Computed values

Crystal, Space group, System, Theory, Remark, Result, measured
PtGe2, Pnnm, +2.4% uniaxial strain along [001], DFT (PBEsol), -, cell volume per atom 18 Å³/atom, unstrained PtGe2 (Pnnm): volume 17.39 Å³/atom (diffraction)
ordered Zn0.5Cd0.5Se, P-4m2, -, Stillinger-Weber (force field), -, cell volume per atom 25 Å³/atom, -
barium strontium cadmium sulfide (Ba2SrCdS4), P2/m, -, MS-B86bl, -, formation energy -1.7 eV/atom, -
spinel Mg2GeO4, -, -, DFT (r2SCAN), -, εs 8, -
AuCu intermetallic, Pmmn, -, DFT (r2SCAN), -, cell volume per atom 15 Å³/atom, AuCu (P4/mmm): volume 14.39 Å³/atom (diffraction)
yttrium copper tin sulfide (Y3CuSnS7), P6_3, +1% (0001) biaxial strain, hybrid DFT (HSE06), -, calculated minimum direct energy gap 2.646 eV, -
Al2Mg2S3Te2, P-3m1, -, rVV10, -, cell volume per atom 25 Å³/atom, -
hafnium germanide (HfGe), P6_3/mmc, initial structure: NiAs type, PET-OMAD-S (machine-learned potential), -, cell volume per atom 20 Å³/atom, -
PdGaSn intermetallic, F-43m, -, TM, -, average DOS within approximately ±0.4 eV of the Fermi level 0.356 states/eV per atom, -
magnesium molybdenum oxide (MgMoO4), C2/c, -, MS1, doubtful: it includes the strain energy of another functional's geometry, formation energy -2.3 eV/atom, "MgMoO4 (C2/m): formation enthalpy -1400 kJ/mol (298 K, Kubaschewski's thermochemical tables)"
LuCoC2, Amm2, -, hybrid DFT (HSE06), doubtful, avg. Fermi velocity vF 2.600 10⁵ m/s, -
Ta2Mo3N5, P-6m2, -, DFT (r2SCAN), -, resistivity ρ at 300 K 57 μΩ·cm, -
zircon VLuO4, -, -, PBEsol+DMFT, -, largest persistent d-electron local moment in the paramagnet 0.000 Bohr magnetons; largest instantaneous d-shell moment m_inst 1.476 Bohr magnetons, -
K3TeO4Cl, P-43m, -, DFT (PBEsol), -, modulus of rigidity (Hill average) 11.93 GPa; Young's modulus (Voigt–Reuss–Hill average) 30.67 GPa; elastic constant C11 44.86 GPa; elastic constant C12 13.27 GPa; elastic constant C44 9.88 GPa, -
MoW2S5Se, Cm, -, DFT (r2SCAN), -, reciprocal of the direction-averaged inverse hole effective mass 0.706 m0, -
cubic BAs, -, 3 GPa, DSH, -, calculated minimum direct energy gap 4.243 eV, "BAs (F-43m) at ambient pressure: smallest direct gap 4.12 eV (298 K, ellipsometry)"